## hexagonal tungsten carbide (11-20) on top of M'-GdTaO4(001)
r²SCAN+rVV10 results
shortest nearest-neighbor distance across the interface: 2.10 Å
interfacial dipole: 0.819 eV

## P-6m2 NbN(10-10) on Pm-3m LaMg(110)
r²SCAN+rVV10 results
separation work: 2.48 J m⁻²
shortest nearest-neighbor distance across the interface: 2.30 Å
contact potential V_c: 2.20 eV

## hexagonal sodium antimonide (10-10)/orthorhombic SrCaSi(001) interface
r²SCAN+rVV10 with HSE06 band edges results
hole barrier from Na3Sb into SrCaSi: -0.744 eV
electron barrier from SrCaSi into Na3Sb: -0.698 eV

## SiO2 (space group Pna21)
DFT (r2SCAN) results
B_0: 19 GPa
experimental value: SiO2 (P42/mnm): bulk modulus 300 GPa (polycrystal, ultrasonic velocities and Archimedes density)

## mercury indium gallium oxide Hg4InGa7O16 (space group Pmc21, orthorhombic)
hybrid DFT (HSE06) results
electron complexity factor (HSE06): 1
minimum eigenvalue of the electron effective mass tensor at the HSE06 level: 0.29 m_e
maximum eigenvalue of the electron effective mass tensor at the HSE06 level: 0.48 m_e
smallest HSE06 direct gap between the first and second conduction bands near the band edge: 0.88 eV
assured electron Fermi-surface complexity factor N_v*K* at the HSE06 level: 1
assured m*_DOS,e (HSE06): 0.39 m_e

## monoclinic HZO(10-2) [ferroelectric hafnia (210)]/trigonal germanium dioxide (10-10) interface
r²SCAN+rVV10 with HSE06 band edges results
hole barrier from HfZrO4 into GeO2: 0.668 eV
electron barrier from GeO2 into HfZrO4: 0.956 eV

## fcc gold(111) on top of orthorhombic niobium monoboride (001)
r²SCAN+rVV10 results
separation work: 2.91 J m⁻²
shortest nearest-neighbor distance across the interface: 2.21 Å
contact potential V_c: 1.74 eV

## iridium(001)–thorium dioxide (111) interface
r²SCAN+rVV10 results
remark: this method failed a lab check: a work of adhesion's change between two substrates
ideal work of separation (W_sep): 1.65 J m⁻²
adhesion work (no more than twice the surface energy of the metal): 1.65 J m⁻²
contact angle θ: 122 degrees

## alumotantite (AlTaO4)
DFT (r2SCAN) results
calculated energy gap: 3.9 eV

## cubic rubidium chloride (100) on top of tetragonal Sr4P2O(001)
r²SCAN+rVV10 results
separation work: 0.701 J m⁻²
shortest nearest-neighbor distance across the interface: 2.94 Å
interfacial dipole: -0.813 eV

## orthorhombic MgGeN2, partner: Ag(111)
r²SCAN+rVV10 results
DFT (r2SCAN+rVV10) work of adhesion to the silver (111) surface: 1.16 J m⁻²
r2SCAN+rVV10 wetting ratio with Ag(111): 0.49
excess energy per unit area of the interface with silver (111) at the r²SCAN+rVV10 level: 2.07 J m⁻²

## CsRb2LuNb2O8 (space group P-3m1, trigonal)
DFT (r2SCAN) results
epitaxial strain on 4H-SiC(0001) at the optimal symmetry-conserving lattice match: 0.2 %
smallest commensurate supercell area on 4H-SiC(0001) with strain ≤ 2%: 33 Å²
in-plane strain for the best simple match to a 4H-SiC(0001) substrate without symmetry breaking: 0.2 %
in-plane strain for the closest simple match to a 4H-SiC(0001) substrate: 0.2 %